hcp Zn (space group P63/mmc), (10-10) surface, 13.8 Å film; DFT (PBEsol); density of states within about 0.4 eV of the Fermi energy: 0.266 states/eV per atom
TaGe2 (space group P6_222); RPBE; average volume per atom: 16.8 A^3/atom; vs measured: volume = 15.79 Å³/atom (diffraction)